PET-OMat-S (machine-learned potential) gives Hf2AgNi3Al2 (P-4m2) (remark: without LO-TO splitting) a highest-frequency Γ mode without LO–TO splitting of 283 cm^-1. GGA-PBEsol gives BaNiIn (P-6m2) (remark: without LO-TO splitting) a highest-frequency Γ mode without LO–TO splitting of 182 cm^-1. MACE-MPA-0 (machine-learned potential) predicts that Ca2HfTiSb4 (P2/m) (remark: without LO-TO splitting) has a highest-frequency Γ mode without LO–TO splitting of 193 cm^-1. GGA-PBEsol gives TaNbCu2Si4 (P4mm) (remark: without LO-TO splitting) a highest-frequency Γ mode without LO–TO splitting of 384 cm^-1. r2SCAN meta-GGA predicts that MgBeGe2P4 (I-4) (at the lattice parameters of MgBeSn2P4) (remark: without LO-TO splitting) has a highest-frequency Γ mode without LO–TO splitting of 423 cm^-1. GGA-PBEsol gives Ti2Pt2Ni2InAl (P-4m2) ([001] axis strained uniaxially by +1%) (remark: without LO-TO splitting) a highest-frequency Γ mode without LO–TO splitting of 331 cm^-1. GGA-PBEsol gives Al2ZnSnN4 (Pm) (remark: without LO-TO splitting) a highest-frequency Γ mode without LO–TO splitting of 722 cm^-1. HSE06 hybrid DFT predicts that P2O2Te (I4/mmm) (remark: without LO-TO splitting) has a highest-frequency Γ mode without LO–TO splitting of 448 cm^-1. HSE06 hybrid DFT gives YAlC (Cmcm) (remark: without LO-TO splitting) a highest-frequency Γ mode without LO–TO splitting of 611 cm^-1. PET-OMAD-S (machine-learned potential) gives PdAl2Se4 (I-42m) (remark: without LO-TO splitting) a highest-frequency Γ mode without LO–TO splitting of 387 cm^-1. r2SCAN+D3(BJ) predicts that Sr3Ga3Ge2SbO14 (P321) (+3% (0001) biaxial strain, out-of-plane dimension fixed) (remark: without LO-TO splitting) has a highest-frequency Γ mode without LO–TO splitting of 806 cm^-1. r2SCAN meta-GGA predicts that RbNa4CuO2Se (P4/mmm) (at the lattice parameters of KNa4CuO2Se) (remark: without LO-TO splitting) has a highest-frequency Γ mode without LO–TO splitting of 703 cm^-1. bond-order (force field) predicts that Cd5Se3Te2 (Imm2) (remark: without LO-TO splitting) has a highest-frequency Γ mode without LO–TO splitting of 222 cm^-1. rVV10 predicts that Ti3PtS4Se2Te2 (P1) (on the lattice of Sn3PtS4Se2Te2) (remark: doubtful: a control may not isolate what it is meant to, or may not be quite as described; without LO-TO splitting) has a highest-frequency Γ mode without LO–TO splitting of 376 cm^-1. DFT-LDA predicts that alpha-Sn (Fd-3m) (-1% biaxial strain in the (110) plane) (remark: without LO-TO splitting) has a highest-frequency Γ mode without LO–TO splitting of 198 cm^-1. Experiment gives Sn (alpha (diamond cubic), Fd-3m) a highest zone-centre phonon of 196.7 cm⁻¹ (film, 300 K, Raman mapping). HSE06 hybrid DFT predicts that antiperovskite Sc3InN (Pm-3m) ([110] axis strained uniaxially by -2.4%) (remark: without LO-TO splitting) has a highest-frequency Γ mode without LO–TO splitting of 505 cm^-1.